| Crystal | Space group | experiment | Functional | Result |
|---|---|---|---|---|
| Sc4MgAg | P4/mmm | - | DFT-r2SCAN | Drude plasma frequency 3.12 eV; rms Fermi velocity ⟨v_F²⟩^(1/2) 3.57 ×10⁵ m/s; product of resistivity and mean free path 19.0 ×10⁻¹⁶ Ω m²; smallest principal plasma frequency 2.57 eV; maximum Drude plasma frequency 3.37 eV; resistivity–mean free path product along the best axis 16.6 ×10⁻¹⁶ Ω m² |
| MoGa<sub>2</sub>ScO<sub>6</sub> | No. 15 | - | r²SCAN+U | largest local spin moment inside an integration sphere 1.78 μ_B |
| SbSe | No. 164 | - | r²SCAN+rVV10 | bulk resistivity times mean free path along the axis where the product is largest 988 ×10⁻¹⁶ Ω m² |
| AuCuK<sub>2</sub>Br<sub>6</sub> | No. 139 | - | r²SCAN+rVV10 | electron eff. mass (ab plane) 0.17 m_0 |
| FeMo<sub>3</sub>V<sub>3</sub> | No. 11 | - | DFT-r2SCAN | N_3d(E<sub>F</sub>) of V in states/(eV·V atom) 1.01; N_4d(E<sub>F</sub>) of Mo in states/(eV·Mo atom) 0.46; N_3d(E<sub>F</sub>) of Fe in states/(eV·Fe atom) 0.65 |
| PtPd<sub>2</sub>Sc<sub>4</sub> | No. 166 | - | DFT-r2SCAN | bulk resistivity times mean free path along the axis where the product is largest 18.3 ×10⁻¹⁶ Ω m² |
| PtRb<sub>2</sub>C<sub>2</sub> | No. 164 | volume 26.08 Å³/atom (diffraction) | DFT-r2SCAN | cell volume per atom 26.3 Å³ per atom |
| Ca2BN2H | Pnma | - | GW (G₀W₀@r²SCAN) | theoretical E<sub>g</sub> (direct) 5.49 eV; renormalisation factor Z at the valence-band maximum 0.77; quasiparticle renormalization factor Z at the CBM 0.82 |
| WPd6Ga | P4/mmm | - | DFT-r2SCAN | imaginary part of the interband dielectric function at 0.5 eV 34; imaginary part of the interband dielectric function at 0.75 eV 33; imaginary part of the interband dielectric function at 1 eV 48; imaginary part of the interband dielectric function at 1.25 eV 50; imaginary part of the interband dielectric function at 1.5 eV 39; imaginary part of the interband dielectric function at 2 eV 37 |
| C4H4Mn3O10P2 | P-1 | - | DFT-HSE06 | maximum absolute local magnetic moment on Mn (atomic-sphere integration) 4.23 μ_B |
| CrPd6Sb | P4/mmm | - | DFT-r2SCAN | N_3d(E<sub>F</sub>) of Cr in states/(eV·Cr atom) 1.44; N_4d(E<sub>F</sub>) of Pd in states/(eV·Pd atom) 0.51; N_5s(E<sub>F</sub>) of Sb in states/(eV·Sb atom) 0.061; N_5p(E<sub>F</sub>) of Sb in states/(eV·Sb atom) 0.37 |
| CaY2GaN | P4/mmm | - | DFT-r2SCAN | bulk resistivity times mean free path along the axis where the product is largest 238 ×10⁻¹⁶ Ω m² |
| Hf<sub>2</sub>PbBa<sub>3</sub>O<sub>9</sub> | No. 164 | - | DFT-r2SCAN | electron DOS mass m<sub>de</sub> 2.1 m_0; CB effective density of states at 300 K 7.6e+19 cm⁻³; energy separation to the next conduction band 1.58 eV; effective mass (holes) 2.1 m_0; hole density-of-states effective mass 6.9 m_0; effective density of states at the valence band edge at 300 K 4.6e+20 cm⁻³ |
| Ag<sub>5</sub>IF<sub>4</sub> | No. 12 | - | DFT-HSE06 | theoretical E<sub>g</sub> (direct) 1.20 eV; theoretical band gap with SOC 1.11 eV; theoretical min. direct gap (incl. SOC) 1.13 eV |
| Ru2CeGe2 | I4/mmm | - | DFT-r2SCAN | mean Bader effective charge Q<sub>B</sub> of Ce 1.58 e; mean Bader effective charge Q<sub>B</sub> of Ru -0.60 e; mean Bader effective charge Q<sub>B</sub> of Ge -0.19 e |
| RhNbAs | No. 62 | - | DFT-r2SCAN | real part of the dielectric function at 633 nm 8.4; Im(ε) at 633 nm 26 |